Calculated properties

Ga4P2AsSb [P3m1], on the lattice of Al4P2AsSb
functional: r2SCAN
mean nearest-neighbour (NN) spacing: 2.429 angstrom
mean distance d$_{avg}$ of the 4 nearest atoms from the Ga site: 2.472 angstrom

BaMgAsBr [P4/nmm]
functional: DD-r²SCANH+SOC
calculated electronic band gap: 2.34 eV

Ba2CN2F2 [P-3m1], on the lattice of Sr2CN2F2
functional: r2SCAN
mean nearest-neighbour (NN) spacing: 1.968 angstrom
mean distance d$_{avg}$ of the 7 nearest atoms from the Ba site: 2.570 angstrom

Ti$_4$NiAg [Cmmm], lattice parameters set to Ti$_4$PdAg values
functional: HISS+SOC
average DOS within approximately ±0.2 eV of the Fermi level: 0.385 states/eV per atom

tetradymite-type Hf$_2$PTe$_2$
functional: rVV10
bulk modulus: 45 GPa

Hf$_3$S$_3$Se$_2$Te [P3m1]
functional: r²SCAN+rVV10
remark: without LO-TO splitting
highest optical phonon frequency at Γ: 318 cm^-1

ordered KNa$_{0.5}$Li$_{0.5}$Se [P$\bar{4}$m2]
functional: WC
calculated direct gap E$_g$,dir: 2.342 eV

AlB2N3 [Imm2], -0.5% uniaxial strain along [010]
functional: PET-OMAD-S (machine-learned potential)
E(ε) − E(0): 0.299 meV/atom
uniaxial normal stress (compression negative): -2.712 GPa

ordered Al$_{0.5}$In$_{0.5}$Sc [Pmmm]
functional: r2SCAN
crystal density: 4.631 g/cm³
mean nearest-neighbour (NN) spacing: 3.043 angstrom
length of lattice vector a: 3.147 angstrom
lattice constant b: 4.214 angstrom
c: 6.266 angstrom
mean distance d$_{avg}$ of the 12 nearest atoms from the Al site: 3.069 angstrom

SiC [I2$_1$2$_1$2$_1$], (001)-plane biaxial strain: -1%
functional: non-SCC DFTB (tight binding)
E(ε) − E(0): 2.686 meV/atom
half-trace of the in-plane stress tensor (compression negative): -3.533 GPa

In2SeS [R3m]
functional: PBEsol
formation energy from the elements: -0.46 eV atom⁻¹

LuSc$_3$C$_2$Cl$_4$ [Pm]
functional: r²SCAN+D3(BJ)
remark: doubtful
harmonic mean of the directional hole effective masses: 0.986 m₀

TaNb$_2$AsP$_2$ [Imm2]
functional: SG4
calculated electronic band gap: 0.00 eV

A15 Ta$_3$Ge [Pm$\bar{3}$n]
functional: AM05
average DOS within approximately ±0.2 eV of the Fermi level: 1.092 states/eV per atom

SrSnHgO2I2 [Cm]
functional: mTASK
remark: doubtful
average electron effective mass: 0.91 m₀

Ge$_2$N$_2$O [I4/mmm]
functional: PBEsol
minimum optical phonon frequency ω$_{min}$ at the Γ point (imaginary modes negative): 85.15 cm^-1

ordered AgGa$_{0.5}$Al$_{0.5}$S$_2$ [I$\bar{4}$]
functional: revTPSS
calculated electronic band gap: 1.66 eV

VRh [P4/mmm]
functional: r2SCAN
mean atomic volume: 13.4 A^3/atom
experiment: volume = 13.58 Å³/atom (diffraction)

ordered Ti$_{0.5}$Zr$_{0.5}$SSe [P$\bar{3}$m1], at a pressure of 6 GPa
functional: rVV10
calculated electronic band gap: 0.00 eV

Ta$_8$NiSi$_3$ [P422]
functional: HSE06
calculated electronic band gap: 0.00 eV

CoAl [P6/mmm]
functional: EAM (force field)
remark: without LO-TO splitting
highest optical phonon frequency at Γ: 335 cm^-1

TiNb$_2$Mn$_3$ [P4/mmm]
functional: PBEsol
shear sound speed (polycrystalline): 3.276 km/s
Θ$_D$ (elastic): 459.1 K

SrCaPt$_2$Ga [Imm2], -1.5% biaxial strain in (010), no Poisson relaxation
functional: HSE06
calculated electronic band gap: 0.00 eV

CrNi$_5$ [Cmmm]
functional: HSE06
average DOS within approximately ±0.2 eV of the Fermi level: 0.319 states/eV per atom
spin polarisation near the Fermi level: -37.39 %
max. atomic spin moment m$_s$: 3.309 μB

Al4NP2As [P-4m2], on the lattice of Ga4NP2As
functional: PBEsol
calculated direct gap E$_g$,dir: 0.755 eV

Cs$_3$Au$_2$I [P4/mmm]
functional: PBEsol
c$_{13}$: 9.14 GPa
c$_{33}$: 21.59 GPa
c$_{44}$: 8.84 GPa
Poisson's ratio (Hill): 0.252
longitudinal wave velocity of the polycrystalline aggregate: 1.965 km/s
shear sound speed (polycrystalline): 1.131 km/s

Na2HgSnSeS3 [P1]
functional: r2SCAN
calculated electronic band gap: 1.87 eV

Ta3Ga [P4/mmm]
functional: PBEsol
mean atomic volume: 16.8 A^3/atom

Ba5SSe4 [Immm], +1.6% uniaxial strain along [010]
functional: PET-OMat-S (machine-learned potential)
mean atomic volume: 37.0 A^3/atom

Ti$_2$PtPd [Cmmm]
functional: optB88-vdW
average DOS within approximately ±0.2 eV of the Fermi level: 1.128 states/eV per atom
mean magnitude of the group velocity on the Fermi surface: 3.636 10⁵ m/s

2H-TaSe$_2$
functional: rVV10
average DOS within approximately ±0.2 eV of the Fermi level: 0.866 states/eV per atom

ordered Mg$_{0.25}$Zn$_{0.75}$Te [P$\bar{4}$m2]
functional: r²SCAN+D3(BJ)
relative permittivity ε$_r$ (electronic contribution, averaged over directions): 6.999
isotropically averaged refractive index n(λ → ∞): 2.646